Simulation summary

crystal	symmetry	case	measured	functional	remark	result
BiSbO2Br2	-	sheet	-	DFT-r2SCAN	doubtful: the cell and its end members may not have kept one structure	mixing energy relative to isostructural BiOBr and SbOBr sheets -18.48 meV atom⁻¹
Sn4As3P	Pm-3m, No. 221	neutral vacant As site, 32-atom cell, μi = μi(pure element)	-	DFT-r2SCAN	-	defect formation enthalpy ΔHf 1.21 eV
CrB-type YbSi	-	-	-	DFT-PBEsol	doubtful: the average over energy may be far from the value at the Fermi level itself, and can even change the other way	density of electronic states g(E) within roughly 0.4 eV on either side of the Fermi level 6.067 states/eV per atom
NiSi2	Fm-3m	-	-	RPBE	-	density of electronic states g(E) within roughly 0.4 eV on either side of the Fermi level 0.292 states/eV per atom
MnNiTe2	P-3m1	(10-10) surface, 3.5 Å film	-	DFT-PBE	-	density of electronic states g(E) within roughly 0.2 eV on either side of the Fermi level 0.698 states/eV per atom; spin polarization ratio near the Fermi energy -23.61 %; highest spin moment of any atom 3.938 μB
bcc Ba	-	-	-	WC	-	density of electronic states g(E) within roughly 0.4 eV on either side of the Fermi level 1.479 states/eV per atom
NiAl2	P-3m1, No. 164	-	-	WC	-	density of electronic states g(E) within roughly 0.2 eV on either side of the Fermi level 0.384 states/eV per atom; ⟨vF⟩ 6.303 10⁵ m/s
HgSe	I-4m2, No. 119	neutral H in an interstitial position, (001) biaxial strain ε = -0.75%, 32-atom cell, Se-rich limit	-	DFT-r2SCAN	doubtful: it includes the strain energy of another functional's geometry	defect formation enthalpy ΔHf 1.13 eV
Al2BaTe4(100) slab	I422, No. 97	4.2 Å thick film	-	PBE+D4	-	ionization energy 5.23 eV
AlGa3N3P(010) slab	Cm, No. 8	8.3 Å thick film	-	r²SCAN+rVV10	-	ionization energy 5.27 eV
HgZnS2	R3m	(11-20) surface, 4.0 Å film	-	HSE06@PBE	-	ionization energy 6.62 eV
HfZr2TiS8	-	sheet	-	DFT-PBEsol	-	electron affinity 5.55 eV
SiGe(11-20) slab	P3m1, No. 156	d_slab = 4.0 Å, hydrogen termination	-	RPBE	-	ionization energy 4.98 eV
Ga3ScC3(11-20) slab	P-6m2, No. 187	8.6 Å thick film	-	DFT-r2SCAN	-	average nearest-neighbor distance 2.005 Å; slab thickness d between the centres of the outermost atoms 6.906 Å; shortest interatomic contact 1.849 Å
Pd2GeSi	Pmn21, No. 31	-	-	DFT-PBEsol	-	a-axis lattice constant 3.430 Å; b lattice parameter 5.736 Å; unit-cell parameter c 6.176 Å; ρ_calc 8.570 g/cm^3; average nearest-neighbor distance 2.466 Å; shortest interatomic contact 2.427 Å
cuprite Cu2O	-	-	volume 12.96 Å³/atom (diffraction)	DFT (LDA)	-	mean atomic volume 12.2 A^3/atom
MoTe2	-	2D sheet	-	rSCAN	-	density of electronic states g(E) within roughly 0.4 eV on either side of the Fermi level 0.250 states/eV per atom
half-Heusler SnNiZr	-	substitutional Cu on the Ni site, 25% Cu doping	-	DFT-PBEsol	-	a-axis lattice constant 6.091 Å; average nearest-neighbor distance at the 8-coordinate dopant site 2.664 Å; lattice volume change on a per-atom basis 1.046 %
Zn4S3Se	P3m1	neutral S vacancy (site 1 of 3), 32-atom cell	-	HSE06@PBE	-	computed maximum bandgap in the neighbourhood of the Fermi energy 1.825 eV; computed occupied-unoccupied gap 1.825 eV
GeSiO4	Cmmm, No. 65	-	-	DFT-PBEsol	-	formation energy per atom -2.22 eV atom⁻¹
Ge2CO2	I-4m2, No. 119	-	-	PBE+D3	-	mean atomic volume 12.4 A^3/atom
delta-MoN	P63mc	C substituting for N (site 2 of 2), 1 in 16	-	DFT-PBE	-	substitution energy E_sub 0.82 eV
MgHfN2	I-42d	(110) surface, 3.4 Å film	-	DFT-PBE	-	γ_surf 1.62 J/m2
WS2	P63/mmc, No. 194	2D sheet, 1 monolayer	bulk WS2 (P63/mmc): smallest direct gap 1.97 eV (spectroscopic ellipsometry)	HSEsol	-	computed Eg^dir 2.427 eV